Computed values

According to optB88-vdW, ZrTaSTe3 (P3m1) (+1.5% biaxial strain in the (0001) plane) has a volume of 27 Å³ per atom.
According to TM, intermetallic MgPtNiIn (F-43m, no. 216) (pressure: 4 GPa) has a volume of 15 Å³ per atom.
At the r2SCAN meta-GGA level, AlAs3Ga3Sb (R3m, no. 160) ((0001)-plane biaxial strain: +2.4%) shows a volume of 25 Å³ per atom.
At the r2SCAN+D3(BJ) level, NbS6Se4Sn4 (P3m1, no. 156) shows a volume of 23 Å³ per atom.
According to PET-OMat-S (machine-learned potential), intermetallic Ru2Ni3PtAl6 (P4/mmm, no. 123) has a volume of 13 Å³ per atom.
According to DFT (PBEsol), Ba3Ge2Si2 (Immm, no. 71) (pressure: 6 GPa) has a volume of 25 Å³ per atom.
According to MACE-MPA-0+D3(BJ) (machine-learned potential), yttrium scandium nitride (YScN2) (C2, no. 5) ((010)-plane biaxial strain: -2%) has a volume of 13 Å³ per atom.
According to TM, tungsten chromium nitride (W2Cr3N5) (P-6m2, no. 187) has a volume of 9 Å³ per atom.
At the HSE06 hybrid DFT level, BaCa2AlO4F (I4/mcm) shows a volume of 13 Å³ per atom.
According to HSE06+D3, CS2 (P42/mnm, no. 136) ((001)-plane biaxial strain: +1.5%) has a volume of 32 Å³ per atom.
At the PET-OMat-S (machine-learned potential) level, calcium vanadium oxide (CaVO2) (C2/m, no. 12) (remark: doubtful) shows a volume of 12 Å³ per atom.
According to DFT (PBEsol), ThPb (R-3m) has a volume of 29 Å³ per atom. Measurements on ThPb (I41/amd) find a volume of 29.15 Å³/atom (diffraction).
At the rev-vdW-DF2 level, ordered SnS1.25Te0.75 (P3m1, no. 156) ([1-100] axis strained uniaxially by +1%) shows a volume of 26 Å³ per atom.
At the DFT (PBEsol) level, barium lead sulfide (Ba2PbS3) (P-3m1, no. 164) (P-3m1 ordering, 33% unlike pairs) shows a volume of 30 Å³ per atom.
At the r2SCAN meta-GGA level, KLaNbO6Ti (F-43m, no. 216) shows a volume of 12 Å³ per atom.
According to SG4, hafnium germanide (Hf3Ge2) (P4/mbm, no. 127) ((001)-plane biaxial strain: -3.6%) has a volume of 18 Å³ per atom.
According to DFT (PBEsol), lead silicide (PbSi5) (Fmm2, no. 42) ([100] axis strained uniaxially by -3%) has a volume of 24 Å³ per atom.
At the r2SCAN meta-GGA level, N-Nb2O5 ((001)-plane biaxial strain: -1.2%) shows a volume of 14 Å³ per atom. As measured, unstrained Nb2O5 (C2/c) has a volume of 11.91 Å³/atom (diffraction).
At the r2SCAN+D3(BJ) level, C6H10Cl4N4Pd (P-1) shows a volume of 12 Å³ per atom.
According to HSE06 hybrid DFT, lanthanum tin lead oxide (La4SnPbO10) (P2/m, no. 10) ([010] axis strained uniaxially by +4.5%) has a volume of 14 Å³ per atom.
According to r2SCAN meta-GGA, Ti6NbWFe4 (I4/mmm) has a volume of 14 Å³ per atom.
At the DFT (PBEsol) level, barium lead telluride (BaPb2Te3) (P-3m1, no. 164) ((0001)-plane biaxial strain: +0.5%) shows a volume of 36 Å³ per atom.
At the DFT (PBEsol) level, B2BaGa2O7 (Cmcm, no. 63) ((001)-plane biaxial strain: -1.5%) shows a volume of 12 Å³ per atom. Experiment gives unstrained B2BaGa2O7 (Cmcm) a volume of 12.36 Å³/atom (diffraction).
At the MACE-MPA-0 (machine-learned potential) level, yttrium scandium oxide (Y3ScO6) (R-3, no. 148) ([0001] axis strained uniaxially by +4.5%) shows a volume of 15 Å³ per atom.